Simulation summary

Formula, Space group, Functional, Result, observed
rhombohedral rhodium indium tin sulfide Rh3InSnS2, #166, DFT (r2SCAN), "abs. cross section per particle volume (small sphere in water, 400–700 nm) 15 μm²/μm³; abs. cross section per particle volume (small sphere in water, 700–1350 nm) 3.6 μm²/μm³", -
RbKOsCl6, P312, r2SCAN+rVV10, average Rb Bader charge 0.89 e; average K Bader charge 0.86 e; average Os Bader charge 1.56 e; average Cl Bader charge -0.55 e, -
orthorhombic platinum gallium chromium oxide Pt2GaCrO8, #65, hybrid DFT (HSE06), computed band gap 0.00 eV, -
monoclinic CdClSe, #10, r2SCAN+rVV10, b-axis electron effective mass 0.41 m₀; conduction-band effective mass at 3° from [101] 0.46 m₀; conduction-band effective mass at 18° from [10−1] 0.54 m₀, -
SrMn3(CO3)4, R32, r2SCAN+U, paramagnetic Curie–Weiss temperature -15 K, -
SrYCu2O5, P4/mmm, r2SCAN shifted to the HSE06 gap, computed energy difference ΔE (absorption onset minus band gap) 0.61 eV; energy at which direct absorption first reaches 10 per micrometre 1.99 eV; direct absorption coefficient at 589 nm 36 per μm; photovoltaic efficiency limit of a 0.5 μm film from direct optical transitions 16.5 %, -
Ge2P2S6, P21/c, DFT (r2SCAN), energy above the convex hull 46 meV per atom; cohesive energy per atom 3.50 eV atom⁻¹; density 2.87 g/cm³, -
cubic radium lutetium iridium oxide Ra2LuIrO6, #225, DFT (r2SCAN), CIELAB lightness L* 54; redness (a*) -12; CIE 1976 b* coordinate 3; chroma C* 12, -
cubic calcium manganese oxide CaMn7O12, #204, r2SCAN+U, compression modulus 200 GPa, "CaMn7O12 (rhombohedral quadruple perovskite, R-3): bulk modulus 190 GPa (single crystal, 300 K, high-pressure single-crystal XRD)"
LaAg3In2, Cmmm, DFT (r2SCAN), ρλ along the worst axis 17.2 ×10⁻¹⁶ Ω m², -
monoclinic C12H18Au2CuN6, #4, hybrid DFT (HSE06), maximum absolute site-projected moment within Cu spheres 0.70 μ_B, -
tetragonal intermetallic Sc5AuGa2, #140, DFT (r2SCAN), D(EF) 0.82 per eV per atom, -
monoclinic cesium sodium neptunium sulfide Cs3Na2NpS6, #12, r2SCAN+rVV10, hole mass along an axis tilted 2° from [101] 1.2 m₀; hole mass along the b-axis 1.7 m₀; hole mass along an axis tilted 5° from [10−1] 6.3 m₀, -
monoclinic strontium cerium hafnium oxide Sr2CeHfO6, #14, DFT (r2SCAN), n(Ce 5d) per atom summed over filled states 1.5; mean energy of the filled cerium 5d states measured from the valence band edge -2.25 eV; n(Ce 4f) per atom summed over filled states 0.9; mean energy of the filled cerium 4f states measured from the valence band edge -0.89 eV; n(Hf 5d) per atom summed over filled states 1.7; mean energy of the filled hafnium 5d states measured from the valence band edge -2.40 eV, -
monoclinic thallium praseodymium samarium selenide Tl3PrSm2Se6, #12, r2SCAN+rVV10, electron effective mass me* along the a direction 0.50 m₀; b-axis electron effective mass 0.52 m₀; electron effective mass perpendicular to the ab plane 4.8 m₀, -
tetragonal intermetallic NbCoAuZn, #99, DFT (r2SCAN), reflectivity at 450 nm 47 %; reflectivity at 550 nm 56 %; reflectivity at 633 nm 57 %; reflectivity at 650 nm 59 %, -